We ran vdW-DF-cx on the (11-20) GaBN2 surface (space group P3m1, #156) (7.2 Å thick) (remark: doubtful: it includes the strain energy of another functional's geometry) and found that its surface energy γ is 1.01 J m-2.
When an As substitutional on Te (As_Te) in SnPbSTe (space group R3m, #160) (substitution level 1/7) is calculated with GGA-PBE (remark: doubtful), the substitutional energy is 1.06 eV.
When a thin (001)-oriented layer of iron (~7 Å thick) is calculated with RPBE, the calculated Eg is 0.00 eV.
We ran GGA-PBE on Ge substituting for Al in AlBN2 (space group P3m1) (1 in 9) and found that its calculated widest DOS gap near the Fermi level EF is 3.258 eV and its calculated energy gap between occupied and unoccupied states is 0.000 eV.
We ran DFT-LDA on the (100) Cd3F2Br4 surface (space group I4/mmm, #139) (15.8 Å thick) and found that its surface energy γ is 0.23 J m-2.
We ran GGA-PBEsol on a Nb substitutional on Zr (Nb_Zr) in anatase-type zirconia (substitution level 1/10) and found that its calculated widest DOS gap near the Fermi level EF is 3.505 eV and its calculated energy gap between occupied and unoccupied states is 0.000 eV. Experimentally, undoped ZrO2 (P21/c) has a band gap of 5.5 eV.
When the (010) orthorhombic iron disulfide surface (8.1 Å thick) is calculated with GGA-PBE (remark: doubtful), the calculated Eg is 0.17 eV.
When a Mn substitutional on Cr (Mn_Cr) in AlCrO2Cl2 (space group Pmm2, #25) (substitution level 1/4) is calculated with vdW-DF-C09, the calculated widest DOS gap near the Fermi level EF is 0.325 eV and the calculated energy gap between occupied and unoccupied states is 0.000 eV.
We ran GGA-PBEsol on a B substitutional on C (B_C) in TaTiC2 (space group R-3m, #166) (substitution level 1/14) and found that its electronic density of states near the Fermi level (within about 0.4 eV) is 0.287 states/eV per atom.
When Sr4ZrTi3O12 (space group Im-3m) is calculated with DFT-LDA (remark: doubtful), the directional harmonic mean hole mass ⟨1/mh*⟩⁻¹ is 1.218 m₀.
We ran PBE+D3 on hexagonal zinc telluride (space group P6_3mc, #186) and found that its ΔHf is -0.30 eV/atom. When ZnTe (F-43m) is measured, the formation enthalpy is -30 kcal/mol (298 K).
When the (11-20) wurtzite cadmium selenide surface (4.3 Å thick) is calculated with GGA-PBEsol, the mean nearest-neighbour (NN) spacing is 2.564 angstrom, the separation of the film's two opposite outermost atomic planes is 2.590 angstrom and the minimum distance between any two atoms is 2.564 angstrom.
When Al2AgNi (space group R3m, #160) is calculated with r2SCAN meta-GGA, the calculated Eg is 0.00 eV.
When a sheet of WMoSe4 (space group C2/m) (2 layers) is calculated with PBE+D3(BJ), the mean nearest-neighbour (NN) spacing is 2.531 angstrom, the distance between the outermost atomic planes is 9.751 angstrom and the average spacing between neighboring layers is 6.391 angstrom.
When Ru3HgC (space group R-3m) is calculated with GGA-PBEsol (remark: doubtful), the electronic density of states near the Fermi level (within about 0.4 eV) is 1.155 states/eV per atom.
We ran WC on a neutral Ga-on-In antisite (site 5 of 5) in In5GaAs5Sb (space group P3m1) (48-atom cell, from the pure elements) (remark: doubtful: it includes the strain energy of another functional's geometry) and found that its ΔEf is -0.14 eV.